Computed values

We ran DFT (PBEsol) on SnGe2SSe2 (Imm2, #44) and found that its formation energy is -0.30 eV per atom.
When AlGa4NP4 (P1, #1) ((001) plane strained biaxially by -1.6%) is calculated with PET-OMAD-S (machine-learned potential), the volume is 17.6 Å³ per atom.
When Mo2GaSi (P6_3/mmc, #194) is calculated with SCAN, the calculated band gap is 0.00 eV.
When LiCrSe2 (R-3m, #166) is calculated with PET-OMat-S (machine-learned potential), the volume is 18.6 Å³ per atom.
When ZrTi3Co2Si2 (Pm, #6) is calculated with PET-OMat-S (machine-learned potential) (remark: without LO-TO splitting), the highest zone-center phonon frequency is 377 cm⁻¹.
In the lab, unstrained MnTe (NiAs type, P63/mmc) shows an ordered moment of 5 μB (for Mn). When wurtzite MnTe (P6_3mc, #186) ((10-10) plane strained biaxially by +2%) is calculated with DFT (PBEsol) (remark: not the ground state), the density of states within about 0.2 eV of the Fermi level is 0.668 states/eV per atom, the mean Fermi velocity is 1.212 10⁵ m/s, the spin polarisation near the Fermi level is -76.16 %, the largest spin moment on one atom is 4.301 μB, the energy relative to the unstrained cell is 3.514 meV/atom and the mean in-plane stress, positive in tension is 0.992 GPa.
When La3Cu3Sb4 (I-43d, #220) is calculated with DFT (PBEsol), the onset of strong absorption (10 per μm) is 1.107 eV, the reflectance at 589 nm is 54.66 %, the refractive index at 589 nm is 4.503, the extinction coefficient at 589 nm is 3.072, the refractive index at 193 nm is 1.254 and the extinction coefficient at 193 nm is 2.212.
When MoCoSi (Pnma, #62) is calculated with r2SCAN meta-GGA, the density of states within about 0.4 eV of the Fermi level is 0.773 states/eV per atom.
We ran DFT (PBEsol) on Ba3MnO4 (R-3c) and found that its formation energy is -2.34 eV per atom.
As measured, HfO2 (Pbca) has a volume of 11.04 Å³/atom (diffraction). We ran TPSS on HfO2 (Pbca) and found that its volume is 13.1 Å³ per atom.
When Sn3Ge5 (P-43m) is calculated with r2SCAN meta-GGA, the volume is 27.3 Å³ per atom.
When LaMn2Sn2N (Cmmm, #65) is calculated with r2SCAN meta-GGA, the net magnetic moment is 0.00 μB per atom.
We ran PET-OMat-S (machine-learned potential) on NiCu3Al3 (R3m, #160) and found that its elastic constant C44 is 40.11 GPa, its Poisson's ratio (Hill average) is 0.342, its longitudinal speed of sound in a polycrystal is 5.414 km/s, its transverse speed of sound in a polycrystal is 2.650 km/s and its elastic Debye temperature is 376.5 K.
Measurements on unstrained GaSe (P63/mmc) find a smallest direct gap of 1.97 eV (powder, diffuse reflectance). When β-GaSe (uniaxial [0001] strain of +1%) is calculated with LDA (VWN), the calculated smallest direct gap is 0.870 eV.
We ran PET-OMat-S (machine-learned potential) on Ga2Al4Sb5P (P3m1) and found that its lowest optical phonon at the zone centre (negative if imaginary) is 30.33 cm⁻¹.
We ran vdW-DF-cx on Ag5Cu3 (I4mm) (remark: doubtful: it includes the strain energy of another functional's geometry) and found that its formation energy is 0.07 eV per atom.
We ran PBE0@PBE on MgZn5Te6 (P3m1, #156) and found that its calculated smallest direct gap is 2.921 eV.
When Ni4Mn3Fe (I4/mmm, #139) is calculated with DFT (PBEsol), the density of states within about 0.2 eV of the Fermi level is 0.996 states/eV per atom, the spin polarisation near the Fermi level is -31.20 % and the largest spin moment on one atom is 3.299 μB.
When Au2InSn (R3m) is calculated with DFT (PBEsol), the volume is 22.5 Å³ per atom.
When Sc4SnTe3 (Pm-3m, #221) (cell parameters taken from Sc4GeTe3) is calculated with r2SCAN meta-GGA, the Poisson's ratio (Hill average) is 0.276, the longitudinal speed of sound in a polycrystal is 4.899 km/s, the transverse speed of sound in a polycrystal is 2.726 km/s and the elastic Debye temperature is 311.6 K.
Experimentally, Mg2V2O7 (triclinic, P-1) has a formation enthalpy of -2835.9 kJ/mol (298 K). We ran WC on Mg2V2O7 (C2/m) (remark: doubtful: it includes the strain energy of another functional's geometry) and found that its formation energy is -2.60 eV per atom.
When LaZnGe2 (P21/m) is calculated with SevenNet-0 (machine-learned potential), the shear modulus (Hill average) is 13.78 GPa, the Young's modulus (Hill average) is 38.82 GPa, the Poisson's ratio (Hill average) is 0.408, the longitudinal speed of sound in a polycrystal is 3.644 km/s, the transverse speed of sound in a polycrystal is 1.436 km/s and the elastic Debye temperature is 173.7 K.
When TiTaNbCo (F-43m, #216) is calculated with r2SCAN meta-GGA (remark: doubtful), the mean Fermi velocity is 2.549 10⁵ m/s.
When SrInGaO4 (Imma, #74) (cell parameters taken from BaInGaO4) is calculated with GW (G0W0@HSE06), the calculated band gap is 3.52 eV.